Calculated properties

With PBEsol, we obtain for HgBeTe2 (space group I-42d) (temperature: 300) a lattice thermal conductivity along c at 300 K by the Boltzmann equation in PBEsol of 2.03 W/(m K).
Calculations on Ba2HfIrO6 (space group Fm-3m) with r2SCAN yield a largest atomic moment of 0.45 μB, a magnetisation of 0.09 T, a size of the spin polarisation at Fermi level of 100 % and a lead of parallel spins over the best other order of 28 meV per magnetic atom.
With HSE06, we obtain for Al2VO5 (space group Cmcm) an energy of formation of -2.92 eV per atom.
With Meep, on r2SCAN+U with the gap of HSE06, we obtain for CaCu3Sn4O12 (space group Im-3) a wire-grid extinction ratio at 248 nm of 10.0 dB and a wire-grid transmittance at 248 nm of 67 %.
Calculations on Zn2Sn2Sb3As (space group C2) with r2SCAN yield a net moment of 0.00 μB per atom.
Calculations on WMoB (space group Fmmm) with r2SCAN yield an energy of formation of -0.31 eV per atom.
Calculations on Sc2GeSe (space group R-3m) with linear response in r2SCAN yield an electron-phonon coupling λ of 0.13.
With fully quasi-harmonic phonons in HSE06 (with r2SCAN's k-mesh correction), we obtain for MgCu2-type lanthanum dialuminide a mean linear thermal expansion at 300 K in the full quasi-harmonic approximation by HSE06 of 12.2 10⁻⁶/K.
Calculations on MgGaF5 (space group C222_1) (temperature: 100) with r2SCAN yield a lattice thermal conductivity in its best direction at 100 K by the Boltzmann equation in r2SCAN of 40.59 W/(m K), a mean lattice thermal conductivity with one isotope of each element at 100 K by the Boltzmann equation in r2SCAN of 35.28 W/(m K), a share of the heat-carrying phonons' scattering that is by four-phonon collisions at 100 K by the Boltzmann equation in r2SCAN of 1.6 %, a free path beyond which half of the heat is carried at 100 K by the Boltzmann equation in r2SCAN of 325.9 nm, a lattice thermal conductivity along a at 100 K by the Boltzmann equation in r2SCAN of 32.29 W/(m K) and a lattice thermal conductivity along b at 100 K by the Boltzmann equation in r2SCAN of 30.84 W/(m K).
Calculations on CsDyBeTe3 (space group Cmcm) with r2SCAN yield a volume of 35.7 Å³ per atom.
With derived from displacements and Berry phases for the dielectric response (r2SCAN+U), we obtain for Cu2CoSiO5 (space group C2/m) a lowest polar vibration of 112 cm⁻¹.
Calculations on CuBe2GaS4 (space group I-42m) with HSE06 yield a highest vibration at Γ, without the longitudinal shift, in HSE06 of 567 cm⁻¹, a scattering efficiency of the strongest Raman line between 150 and 450 cm⁻¹ in HSE06 of 474.3 10⁻⁹ per cm and steradian, a scattering efficiency of all the Raman lines between 150 and 450 cm⁻¹, longitudinal ones aside, in HSE06 of 1093.2 10⁻⁹ per cm and steradian, a share of the strongest Raman line between 150 and 450 cm⁻¹ in the spectrum's area, in HSE06 of 42 % and a strongest Raman line between 150 and 450 cm⁻¹ in HSE06 of 370 cm⁻¹.
Calculations on LiScSiO4 (space group Pnma) with a learned potential, at 300 K with vibrations, on a structure that the potential relaxed and DFT didn't yield a volume at 300 K with vibrations by a learned potential of 10.72 Å³ per atom. In experiments on it, the volume is 10.70 Å³/atom (diffraction).
Calculations on Sc2Se3 (space group Fddd) with r2SCAN yield an energy of formation of -1.97 eV per atom.
Calculations on Y2S (space group P4/nmm) with r2SCAN yield a shear modulus of 44 GPa and a Young's modulus of 109 GPa.
Calculations on Mg3In2S6 (space group R3) with HSE06 yield a lattice thermal conductivity in its best direction at 300 K by the Boltzmann equation in HSE06 of 5.24 W/(m K).
With Boltzmann equation in r2SCAN, we obtain for Ruddlesden–Popper Ba3Zr2O7 a share of the lattice thermal conductivity that is tunnelling between modes in r2SCAN at 300 K of 14.08 %, a ratio of the best direction's lattice thermal conductivity to the worst's at 300 K by the Boltzmann equation in r2SCAN of 1.89, a lattice thermal conductivity in its worst direction at 300 K by the Boltzmann equation in r2SCAN of 1.97 W/(m K), a mean width of the phonons, as a share of their frequency, in r2SCAN at 300 K of 4.4 % and a mean lattice thermal conductivity at 300 K by the Boltzmann equation in r2SCAN of 3.13 W/(m K).
Calculations on a (21-30) slab of stillwellite-type BaBAsO5 with r2SCAN yield a surface energy of 0.59 J/m².
Calculations on YCuOSe (space group P4/nmm) with TASK yield a theoretical excess of the least direct gap over the band gap in TASK of 0.00 eV.
Calculations on a (11-2) slab of Sr2BiScO6 (space group P2_1/c) with r2SCAN yield a surface energy of 1.23 J/m².
With r2SCAN+rVV10, we obtain for Ca3Pd2 (space group I4/mmm) a net moment of 0.00 μB per atom.
With r2SCAN+rVV10, we obtain for MgZnTeS (space group P3m1) an energy of formation of -1.04 eV per atom.
Calculations on Th2AlH4 (space group I4/mcm) with r2SCAN yield a width of the hyperbolic range of photon energy of 0.00 eV, a chroma C* of 6, a lightness L* of 81.1, a redness a* of -2, a yellowness b* of 6 and a least plasma energy over polarisations of 2.96 eV.
Calculations on CdInSbTe (space group R3m) with phonons at Γ and the response to a field (r2SCAN+rVV10) yield a static permittivity, as AMSET was given it of 13.6 and a polar phonon's effective energy of 21 meV.